Crystal & Symmetry & Case & observed & Functional & Remark & Result \\
\hline
lithium niobium oxide (LiNbO$_{3}$) & #12 & under uniaxial strain of -0.5% in the [010] direction & - & LDA & doubtful & conduction-band effective mass 1.47 m_e \\
Al3GaO6 & R-3 & - & Al3GaO6 (alloy, R-3c): band gap 7.88 eV (film, XPS energy-loss onset) & HSE06@PBE & - & calculated E$_{g}$ (direct) 6.736 eV \\
silver gallium vanadium telluride (Ag$_{2}$GaVTe$_{4}$) & #82 & - & - & BLYP & - & maximum spin magnetic moment on a single atom 2.058 μ_B \\
intermetallic Cr$_{2}$Tl & #139 & under uniaxial strain of +1.5% in the [001] direction & - & GGA-PBE & - & DOS within ~0.2 eV of E$_{F}$ 0.978 states/eV per atom; average band velocity magnitude at E$_{F}$ 2.875 10⁵ m/s; strain energy per atom 0.495 meV/atom; uniaxial stress (tension positive) 0.757 GPa \\